Task: estimate the PET-MAD-S 1.6 (machine-learned potential) result for bismuth monotelluride (space group P-3m1, No. 164) (remark: doubtful: it includes the strain energy of another functional's geometry).
Answer: formation energy from the elements -0.23 eV per atom
Measurements on BiTe (P-3m1) find a formation enthalpy of -34 kJ/mol (298 K, EMF of concentration cells).

Q: What does DFT-LDA give for NbSn3S2Se6 (space group P3m1, No. 156) (remark: doubtful: it includes the strain energy of another functional's geometry)?
A: The formation energy from the elements is -0.48 eV per atom.